First-principles data

With r²SCAN+rVV10, we obtain for NaNdTe2 (space group R-3m) an average volume per atom of 33 A^3/atom.
With r²SCAN+rVV10, we obtain for P (space group P-3m1) an average volume per atom of 22 A^3/atom. In the lab, P (Cmce) shows a volume of 19.03 Å³/atom (293 K, diffraction).